Calculated properties

Formula	Symmetry	System	Functional	Remark	Result	measured
tetragonal MoTiK2O6	P4/mmm	-	r2SCAN meta-GGA	-	ρ_calc 4.374 g/cm³; average nearest-neighbor distance 2.082 Å; lattice constant a 3.907 Å; length of lattice vector c 7.911 Å; mean distance d_avg of the 6 nearest atoms from the Ti site 1.997 Å	-
hexagonal In2Ca	P63/mmc	(0001) in-plane biaxial strain of +2.4%, no out-of-plane cell relaxation	r2SCAN meta-GGA	-	average nearest-neighbor distance 3.099 Å; distance from calcium to the closest atom in its first coordination shell 3.294 Å; distance from Ca to its farthest first-shell neighbor 3.906 Å	-
rhombohedral Pb2Si3C3Sn2	R3m	-	r2SCAN meta-GGA	doubtful: it includes the strain energy of another functional's geometry	formation energy per atom 0.4 eV/atom	-
orthorhombic NbTa5C3N3	Imm2	-	GGA-PBEsol	-	atomic volume 12 Å³ per atom	-
trigonal Zn2MgO3	P3m1	-	HSE06@PBE	-	calculated VBM–CBM gap 3.1 eV	Zn2MgO3 (alloy, P63mc): band gap = 3.99 eV (film, optical transmission)
tetragonal Hf2SrBaO6	I-42m	+2% biaxial strain parallel to (110)	PBEsol0	-	calculated direct gap Eg,dir 5.843 eV	-
tetragonal NbTaK2O6	P4/mmm	-	PBEsol0	-	calculated direct gap Eg,dir 4.001 eV	-
tetragonal SnPb4S5	I4/mmm	-	SevenNet-0 (machine-learned potential)	-	atomic volume 27 Å³ per atom	-